Calculated properties

We ran PBE on VMoO2 (vanadium molybdenum oxide) (space group P-3m1) (remark: doubtful) and found that its volume is 9.7 Å³ per atom.
We ran PET-MAD-S 1.6+D3(BJ) (machine-learned potential) on Sc2CSe (space group P3m1) and found that its volume is 21.0 Å³ per atom.
When Cu2PdSn (space group P21/m) is calculated with PBEsol, the volume is 14.5 Å³ per atom.
We ran PET-OMat-S (machine-learned potential) on VB (space group Fm-3m) and found that its volume is 9.8 Å³ per atom. As measured, VB (Cmcm) has a volume of 9.16 Å³/atom (295 K, diffraction).
We ran SevenNet-0 (machine-learned potential) on ferroelectric lithium metaniobate and found that its volume is 11.1 Å³ per atom. Measurements on it find a volume of 10.62 Å³/atom (diffraction).
We ran PET-OMAD-S (machine-learned potential) on rock-salt cadmium monosulfide (space group Fm-3m) and found that its volume is 19.7 Å³ per atom. When CdS (F-43m) is measured, the volume is 24.81 Å³/atom (diffraction).
When Cu4I3Br (space group P-43m) is calculated with PET-MAD-S 1.6 (machine-learned potential), the volume is 26.1 Å³ per atom.
We ran LDA on yttrium orthocobaltite (space group R-3c) and found that its volume is 9.7 Å³ per atom.
When trigonal tellurium is calculated with LDA, the volume is 31.4 Å³ per atom. When Te (P3121) is measured, the volume is 33.99 Å³/atom (diffraction).
We ran r²SCAN on GeSi3O8 (space group P2/m) and found that its volume is 8.2 Å³ per atom.
We ran PBE+D3(BJ) on YCl3 (space group C2/m) and found that its volume is 29.5 Å³ per atom. Experiment gives YCl3 (C2/m) a volume of 31.05 Å³/atom (diffraction).
When α-cristobalite SiO2 (space group P43212) is calculated with PET-MAD-S 1.6 (machine-learned potential), the volume is 14.4 Å³ per atom. Experimentally, SiO2 (P43212) has a volume of 14.36 Å³/atom (301 K, diffraction).
We ran SevenNet-0 (machine-learned potential) on magnesium silicon nitride (space group P3m1) and found that its volume is 11.2 Å³ per atom.
When SiSn (space group P63mc) is calculated with PBEsol, the volume is 27.2 Å³ per atom.
When LiNbO3-type manganese metatitanate is calculated with PBE (remark: not the ground state), the volume is 10.9 Å³ per atom. In experiments on MnTiO3 (R-3), the volume is 10.89 Å³/atom (diffraction).
When HfO2 (space group P42/nmc) is calculated with LDA, the volume is 10.6 Å³ per atom. Experimentally, HfO2 (P21/c) has a volume of 11.53 Å³/atom (diffraction).
We ran PBE on In2AlGa5N2As6 (space group Cm) and found that its volume is 21.4 Å³ per atom.
When niobium(IV) sulfide (space group I4_1/amd) is calculated with PBEsol, the volume is 18.4 Å³ per atom.
We ran SevenNet-l3i5 (machine-learned potential) on the Ta-Nb-Hg-Sn compound Ta2Nb4HgSn (space group Pm) and found that its volume is 18.9 Å³ per atom.
We ran MACE-MPA-0 (machine-learned potential) on the Cu-Al compound CuAl4 (space group C2/m) and found that its volume is 15.4 Å³ per atom.
We ran PET-MAD-S 1.6 (machine-learned potential) on CsPbCl2F (space group Cmmm) and found that its volume is 31.2 Å³ per atom.
When rhombohedral lanthanum aluminium oxide is calculated with MACE-MPA-0 (machine-learned potential), the volume is 11.2 Å³ per atom. In the lab, it shows a volume of 10.85 Å³/atom (diffraction).
When Al3GaAs4 (aluminum gallium arsenide) (space group P-43m) is calculated with GFN1-xTB (tight binding), the volume is 22.2 Å³ per atom.
We ran PBEsol on Ta2NbC3 (space group I4/mmm) and found that its volume is 11.0 Å³ per atom.